We ran PBEsol on β-O₂Sb and found that its volume is 12.9 Å³/atom. Experimentally, it has a volume of 12.66 Å³/atom (diffraction). We ran PBE on rutile (O₂Ti) and found that its volume is 10.7 Å³/atom. Experimentally, it has a volume of 10.39 Å³/atom (diffraction). We ran PBE on Ga2AlP2As (P3m1) and found that its volume is 21.8 Å³/atom. We ran PBEsol on monoclinic HfN₄Sn₂ (#11) and found that its volume is 16.3 Å³/atom. We ran PBEsol on Sr2ZrTiO6 (Fm-3m) and found that its volume is 13.0 Å³/atom. When AgCl₆Cs₂In double perovskite (#225) is calculated with PET-OMat-S (machine-learned potential), the volume is 30.3 Å³/atom. Experimentally, it has a volume of 28.68 Å³/atom (213 K, diffraction). When Sn3GeSi4C8 (R3m) is calculated with PET-MAD-S 1.6 (machine-learned potential), the volume is 12.7 Å³/atom. When monoclinic AsNiSe₃ (#12) is calculated with LDA, the volume is 20.3 Å³/atom. We ran SevenNet-l3i5 (machine-learned potential) on orthorhombic SbY (#71) and found that its volume is 30.0 Å³/atom. Measurements on SbY (Fm-3m) find a volume of 29.28 Å³/atom (diffraction). We ran PET-OMAD-S (machine-learned potential) on monoclinic As₂In₄NP (#6) and found that its volume is 24.0 Å³/atom. When tetragonal N₂ScY (#123) is calculated with r2SCAN+rVV10, the volume is 13.1 Å³/atom. We ran PBEsol on TiVGe2Si2 (F222) and found that its volume is 14.0 Å³/atom. We ran PBE on orthorhombic AgCu₃Ni₂ (#38) and found that its volume is 12.5 Å³/atom. When monoclinic CaP₄SrZn₄ (#12) is calculated with PBEsol, the volume is 19.2 Å³/atom. We ran SevenNet-0 (machine-learned potential) on cubic LaAlO3 (Pm-3m) and found that its volume is 11.1 Å³/atom. In experiments on it, the volume is 11.08 Å³/atom (diffraction). We ran PBEsol on CsRb3H4 (Pm-3m) and found that its volume is 27.4 Å³/atom.